DFT results

Q: What does DFT-PBEsol give for CdZnSe2 in P-4m2 (-2% biaxial strain in the (001) plane) (remark: without LO-TO splitting)?
A: The ω_max(Γ) is 208 1/cm.

Q: What does DFT-PBEsol give for InGaZnO4 in R3m (-3% uniaxial strain along [11-20]) (remark: without LO-TO splitting)?
A: The ω_max(Γ) is 627 1/cm.

Task: estimate the r2SCAN+D4 result for NaMg2AlS4 in I-42m (remark: without LO-TO splitting).
Answer: ω_max(Γ) 446 1/cm

Task: estimate the MACE-MPA-0 (machine-learned potential) result for Ni6Ge2Si in P-62m (remark: without LO-TO splitting).
Answer: ω_max(Γ) 366 1/cm

Task: estimate the DFT-HSE06 result for Pb2AlTaO6 in R-3 (remark: without LO-TO splitting).
Answer: ω_max(Γ) 844 1/cm

Task: estimate the DFT-r2SCAN result for TiWPtAl3 in Amm2 (-2% uniaxial strain along [010]) (remark: without LO-TO splitting).
Answer: ω_max(Γ) 381 1/cm

Q: What does DFT-r2SCAN give for Sr2Ca4TeSe5 in C2 (+3.38% shear strain between [100] and [010]) (remark: without LO-TO splitting)?
A: The ω_max(Γ) is 229 1/cm.

Task: estimate the DFT-r2SCAN result for Ga4AlN5 in R3m (remark: without LO-TO splitting).
Answer: ω_max(Γ) 795 1/cm

Task: estimate the HISS result for HgZnTe2 in I-42d (at 1.5 GPa) (remark: without LO-TO splitting).
Answer: ω_max(Γ) 193 1/cm

Q: What does PET-MAD-S 1.6 (machine-learned potential) give for K2Cd2SnTe4 in C2/m (remark: without LO-TO splitting)?
A: The ω_max(Γ) is 163 1/cm.

Q: What does PET-MAD-S 1.6+D3(BJ) (machine-learned potential) give for CIN in R3m (remark: without LO-TO splitting)?
A: The ω_max(Γ) is 2141 1/cm.
Experiment gives it a highest zone-centre phonon of 2172 cm⁻¹ (78 K, Raman).

Q: What does DFT-r2SCAN give for Ni3N in P-6m2 (remark: without LO-TO splitting)?
A: The ω_max(Γ) is 533 1/cm.

Task: estimate the DFT (LDA) result for r-BN in R3m (at 3 GPa) (remark: without LO-TO splitting).
Answer: ω_max(Γ) 1430 1/cm
In experiments on BN (rhombohedral, ABC stacking, R3m) at ambient pressure, the highest zone-centre phonon is 1366 cm⁻¹ (powder, Raman spectroscopy).

Q: What does DFT-PBEsol give for AlBN2 in Pmn21 (remark: without LO-TO splitting)?
A: The ω_max(Γ) is 993 1/cm.

Task: estimate the SevenNet-l3i5 (machine-learned potential) result for MnSc2S2Se2 in P1 (remark: without LO-TO splitting).
Answer: ω_max(Γ) 309 1/cm

Q: What does DFT (LDA) give for Cd2Hg2SeTe3 in P3m1 (remark: without LO-TO splitting)?
A: The ω_max(Γ) is 175 1/cm.

Task: estimate the DFT-r2SCAN result for CuNiO2 in C2/m (remark: doubtful; without LO-TO splitting).
Answer: ω_max(Γ) 546 1/cm

Q: What does PET-OMat-S (machine-learned potential) give for Ag2CdSiSeTe3 in Cm (-1.2% biaxial strain in the (100) plane) (remark: without LO-TO splitting)?
A: The ω_max(Γ) is 358 1/cm.

Q: What does DFT-PBEsol give for CrMn2Pt in P4/mmm (remark: doubtful; without LO-TO splitting)?
A: The ω_max(Γ) is 277 1/cm.

Task: estimate the DFT-HSE06 result for BaNiSn3 in I4mm (+2% biaxial strain in the (001) plane, other dimensions held) (remark: without LO-TO splitting).
Answer: ω_max(Γ) 173 1/cm

Task: estimate the DFT-r2SCAN result for chalcopyrite CuGaSe2 in I-42d (+0.75% biaxial strain in the (110) plane) (remark: without LO-TO splitting).
Answer: ω_max(Γ) 242 1/cm
In experiments on unstrained CuGaSe2 (I-42d), the highest zone-centre phonon is 257 cm⁻¹ (polarised infrared reflectivity).

Q: What does DFT-HSE06 give for CuAl in Pm-3m (+1.6% biaxial strain in the (001) plane) (remark: without LO-TO splitting)?
A: The ω_max(Γ) is 242 1/cm.

Task: estimate the PET-MAD-S 1.6 (machine-learned potential) result for Sr2Mg2Zn2Si3Ge in C2 (on the lattice of Sr2Mg2Au2Si3Ge) (remark: without LO-TO splitting).
Answer: ω_max(Γ) 363 1/cm

Q: What does PET-OMAD-S (machine-learned potential) give for Ti3Ir2Si3 in P-62m (remark: without LO-TO splitting)?
A: The ω_max(Γ) is 439 1/cm.